| Compound | Space group | System | Method | Remark | Result | expt. |
|---|---|---|---|---|---|---|
| β-KSiH3 | Pnma | electrons | r²SCAN+SOC | - | maximum PF/τ at 300 K 14 ×10¹⁰ W/(m K² s); maximum PF/τ at 600 K 35 ×10¹⁰ W/(m K² s); maximum PF/τ at 900 K 55 ×10¹⁰ W/(m K² s) | - |
| MnLa4OSe6 | P6_3mc, No. 186 | - | r²SCAN and HSE06 | signs depend on the cell's orientation | piezoelectric coefficient d15 -17.4 pC/N; piezoelectric coefficient d31 1.1 pC/N; piezoelectric coefficient d33 -5.7 pC/N | - |
| SnGeTe2 | Pm | - | r²SCAN+rVV10 | - | vibrational free energy F_vib at T = 50 K 16 meV/atom; vibrational free energy F_vib at T = 100 K 7 meV/atom; vibrational free energy F_vib at T = 200 K -25 meV/atom; vibrational free energy F_vib at T = 298 K -68 meV/atom; vibrational free energy F_vib at T = 600 K -247 meV/atom; vibrational free energy F_vib at T = 1000 K -544 meV/atom | - |
| CuHg2AlTe4 | Pmn21 | - | r²SCAN+rVV10 and r²SCAN | - | average electronic permittivity εel 10.68 | - |
| KNd(SO4)2 | P-1 | - | r2SCAN | - | volume per atom 13.2 Å3/atom | volume = 13.70 Å³/atom (diffraction) |
| zincospiroffite (Zn2Te3O8) | - | - | r2SCAN | without LO-TO splitting | highest phonon wavenumber at q = 0 (without LO–TO splitting) 751 cm⁻¹ | - |
| Li2O | Fm-3m, No. 225 | at 600 K | r2SCAN | - | κph 10 W/m·K; κL (isotopically pure) 10 W/m·K; polycrystalline lattice thermal conductivity (100 nm grain size) 9.1 W/m·K; lattice component of thermal diffusivity 2.1 mm²/s; CV 4.70 MJ/(m³ K); specific-heat-weighted anharmonic phonon linewidth in percent of frequency 5.3 | - |
| ZnCd2Se3 | Imm2, No. 44 | - | r²SCAN+SOC | - | carrier concentration n = p in the undoped material at 600 K 2.3e+14 per cm³; carrier concentration n = p in the undoped material at 900 K 1.9e+16 per cm³ | - |
| olivine-type ErNaGeO4 | - | - | r2SCAN | - | root-mean-square displacement of Na along one axis at 0 K 0.064 angstrom; root-mean-square displacement of Er along one axis at 0 K 0.030 angstrom; root-mean-square displacement of Ge along one axis at 0 K 0.035 angstrom; root-mean-square displacement of O along one axis at 0 K 0.057 angstrom | - |
| SnCoZnO4 | Imma, No. 74 | - | r²SCAN+U | - | average second-order on-site IFC of Zn atoms 145 N/m; average second-order on-site IFC of Co atoms 193 N/m; average second-order on-site IFC of Sn atoms 434 N/m; average second-order on-site IFC of O atoms 206 N/m | - |
| SnZrCrO6 | P4_2nm, No. 102 | at 300 K | r²SCAN+U | - | frequency at 50% cumulative lattice thermal conductivity 84 cm⁻¹; frequency at 90% cumulative lattice thermal conductivity 207 cm⁻¹ | - |
| MoTiY2O8 | I-4, No. 82 | - | r2SCAN | - | dNN(Mo–O) 1.78 angstrom; dNN(Ti–O) 1.85 angstrom; dNN(Y–O) 2.33 angstrom | - |
| ThFeAsN | P4/nmm | - | r2SCAN | - | specific heat at constant volume at 298 K 0.232 kJ/(kg K) | - |
| ordered CuBSe0.5S1.5 | C2, No. 5 | - | r2SCAN | - | highest phonon frequency ω_max 692 cm⁻¹; maximum longitudinal phonon frequency at the Gamma point 669 cm⁻¹; mean phonon frequency 318 cm⁻¹; first-moment Debye temperature 611 K; widest phononic band gap 118 cm⁻¹; vibrational zero-point energy 59.2 meV/atom | - |
| NbCu2NaS4 | Ama2, No. 40 | electron carriers | HSE06+SOC | - | maximum PF/τ at 300 K 9.2 ×10¹⁰ W/(m K² s); maximum PF/τ at 600 K 19 ×10¹⁰ W/(m K² s); maximum PF/τ at 900 K 22 ×10¹⁰ W/(m K² s) | - |
| Mg2CaSbAs | P3m1, No. 156 | at 300 K | r²SCAN+rVV10 | - | κph 4.5 W/m·K; κL (isotopically pure) 4.6 W/m·K; polycrystalline lattice thermal conductivity (100 nm grain size) 3.0 W/m·K; lattice component of thermal diffusivity 3.0 mm²/s; CV 1.52 MJ/(m³ K); specific-heat-weighted anharmonic phonon linewidth in percent of frequency 1.3 | - |